DFT results

r2SCAN meta-GGA run on ordered Zr0.25Ti0.75Si [Cmc2_1, No. 36] finished: density of states within about 0.4 eV of the Fermi level = 0.361 states/eV per atom
PET-OMat-S (machine-learned potential) run on Ge4 Mo1 Ni1 [R-3m, No. 166] finished: volume = 17 Å³ per atom
PET-MAD-S 1.6 (machine-learned potential) run on germanium difluoride (GeF2) [Fm-3m, No. 225] (remark: doubtful: it includes the strain energy of another functional's geometry) finished: formation energy = -1.9 eV per atom; vs measured: GeF2 (P212121): formation enthalpy = -157.35 kcal/mol, or -2.2745 eV/atom (298 K)
GGA-PBE run on Cr1 Mn3 Te4 [C2/m, No. 12] finished: lattice constant a = 14.49 Å, lattice constant b = 4.100 Å, lattice constant c = 7.088 Å, density = 6.570 g/cm³, mean distance to the nearest neighbour = 2.826 Å, β of the conventional cell = 119.2 °
PET-MAD-S 1.6 (machine-learned potential) run on ordered Ge0.25Si0.75 [R3m, No. 160], (0001) biaxial strain, ε = +3% finished: lowest optical phonon at the zone centre (negative if imaginary) = 99.45 cm⁻¹
GGA-PBE run on Au2 Ti1 [I4/mmm, No. 139] finished: volume = 17 Å³ per atom; vs measured: volume = 16.74 Å³/atom (diffraction)
GGA-PBEsol run on Hf2 O8 Si1 Zr1 [Amm2, No. 38] finished: volume = 11 Å³ per atom
r2SCAN meta-GGA run on Al4 Ir2 Mo1 Ru2 [P3m1, No. 156], uniaxial [0001] strain of +3% finished: lattice constant a = 4.038 Å, lattice constant c = 10.79 Å, density = 8.614 g/cm³, mean distance to the nearest neighbour = 2.492 Å, shortest distance from Mo to its first shell of neighbours = 2.489 Å, longest distance from Mo to its first shell of neighbours = 2.702 Å